Computed values

With RPBE, we obtain for face-centered cubic Co an average DOS within approximately ±0.2 eV of the Fermi level of 1.209 states/eV per atom, a mean Fermi velocity ⟨v<sub>F</sub>⟩ of 3.664 10⁵ m/s, a spin polarisation near the Fermi level of -74.72 %, a Voigt–Reuss–Hill shear modulus of 94.10 GPa, a Young's modulus (Voigt–Reuss–Hill average) of 242.9 GPa and an elastic constant C<sub>11</sub> of 267.6 GPa. Measurements on it find a Young's modulus of 199.7 GPa (β (fcc), 298 K) and a C11 of 225 GPa (298 K). Measurements on Co (ε, hexagonal, P63/mmc) find a shear modulus of 76 GPa.
Calculations on Ti<sub>2</sub>Ru<sub>4</sub>IrAl<sub>3</sub> in P4mm with RPBE yield an average DOS within approximately ±0.2 eV of the Fermi level of 0.475 states/eV per atom.
Calculations on TaN in P6<sub>3</sub>mc with GGA-PBEsol yield an average DOS within approximately ±0.2 eV of the Fermi level of 0.229 states/eV per atom and a mean Fermi velocity ⟨v<sub>F</sub>⟩ of 3.148 10⁵ m/s.
Calculations on LiAg<sub>7</sub> in Fm-3m (+4.5% shear deformation between [001] and [110]) with GGA-PBE (remark: doubtful: the k-mesh, or the interpolation on it, may be too coarse) yield an average DOS within approximately ±0.2 eV of the Fermi level of 0.283 states/eV per atom.
Calculations on TiTaSi<sub>2</sub> in P-6m2 ((010) plane strained biaxially by -1.2%) with GGA-PBE yield an average DOS within approximately ±0.2 eV of the Fermi level of 0.479 states/eV per atom and a mean Fermi velocity ⟨v<sub>F</sub>⟩ of 5.842 10⁵ m/s.
Calculations on HfWMo2N4 in P2/m (at 6 GPa) with SCAN yield an average DOS within approximately ±0.2 eV of the Fermi level of 0.424 states/eV per atom.
Calculations on SnSi<sub>2</sub>CGe<sub>2</sub> in P3m1 (pressure: 2 GPa) with r²SCAN yield an average DOS within approximately ±0.2 eV of the Fermi level of 0.253 states/eV per atom.
Calculations on a 2D slab of WS<sub>2</sub> (uniaxial Δa/a<sub>0</sub> = +1.5%, with a the shortest lattice vector) with rSCAN yield an average DOS within approximately ±0.2 eV of the Fermi level of 0.284 states/eV per atom.
With GGA-PBEsol, we obtain for Na<sub>2</sub>NbOsO<sub>6</sub> in R-3 an average DOS within approximately ±0.2 eV of the Fermi level of 0.398 states/eV per atom.
Calculations on TaMo<sub>7</sub> in C2/m (pressure: 8 GPa) with GGA-PBE yield an average DOS within approximately ±0.2 eV of the Fermi level of 0.549 states/eV per atom.
With GGA-PBE, we obtain for TiVGe2 in Pmmm an average DOS within approximately ±0.2 eV of the Fermi level of 0.745 states/eV per atom and a mean Fermi velocity ⟨v<sub>F</sub>⟩ of 3.635 10⁵ m/s.
With GGA-PBE, we obtain for Co<sub>2</sub>PtPdSi<sub>2</sub> in P-4m2 (+1.5% uniaxial strain parallel to [001]) an average DOS within approximately ±0.2 eV of the Fermi level of 0.527 states/eV per atom, a strain energy of 2.395 meV/atom and a tension-positive uniaxial stress of 3.709 GPa.